LDA gives ordered Ga0.75Al0.25As0.25Sb0.75 (space group #156) a density of states within about 0.2 eV of the Fermi level of 0.042 states/eV per atom, a shear modulus (Hill average) of 33.95 GPa, a Young's modulus (Hill average) of 85.43 GPa, an elastic constant C11 of 107.1 GPa, an elastic constant C12 of 39.05 GPa and an elastic constant C13 of 26.96 GPa.
HSE06 predicts that Mg3Hg3Se2S4 (space group Cm) has a density of 5.223 g/cm³, a mean distance to the nearest neighbour of 2.500 Å, a lattice constant a of 15.29 Å, a lattice constant b of 4.182 Å, a lattice constant c of 9.919 Å and a β of the conventional cell of 105.5 °.
PBEsol+DMFT predicts that Co3PdMn4 (space group Im-3m) (on the lattice of Co3NiMn4) has a largest lasting moment of a d shell in the paramagnet of 3.402 μB and a largest instantaneous moment of a d shell of 3.587 μB.
r²SCAN predicts that GaAuSe2O8 (space group #12) (remark: doubtful) has a hole mass (harmonic mean over directions) of 4.573 m_e.
PBEsol gives ordered Mg0.4Hg0.6Se0.6Te0.4 (space group #160) (+1.5% isotropic strain within the (0001) plane) a volume of 30.6 Å³/atom.
HSE03 gives GaTl2La3 (space group #164) a density of states within about 0.4 eV of the Fermi level of 0.611 states/eV per atom.
DD-r2SCANH gives WSrO4 (space group #13) a theoretical band gap of 5.97 eV.
HSE06 predicts that rock-salt InN (space group Fm-3m) (-2.4% biaxial strain in the (110) plane, other dimensions held) has a theoretical band gap of 1.41 eV. In the lab, unstrained InN (wurtzite, P63mc) shows a band gap of 0.7 eV (298 K, approximate).
r²SCAN predicts that AlY2N3 (space group #71) (+1.6% isotropic strain within the (010) plane) has a volume of 13.0 Å³/atom.
r²SCAN gives AlCuNi2 (space group #123) a resistivity times mean free path, ρλ (in the basal plane) of 23.11 10⁻¹⁶ Ω m² and a resistivity times mean free path, ρλ (along c) of 12.56 10⁻¹⁶ Ω m².
HISS gives NiAs-type PtSn (space group P63/mmc) (-1.5% biaxial strain in the (0001) plane) a density of states within about 0.2 eV of the Fermi level of 0.279 states/eV per atom, a mean Fermi velocity of 13.32 10⁵ m/s, an energy relative to the unstrained cell of 8.207 meV/atom and a mean in-plane stress, positive in tension of -4.233 GPa.
DD-r2SCANH gives 4H-SiC (space group #186) (-1% isotropic strain within the (11-20) plane) a theoretical band gap of 3.38 eV. In the lab, unstrained SiC (4H, P63mc) shows a band gap of 3.2 eV (scanning tunnelling spectroscopy).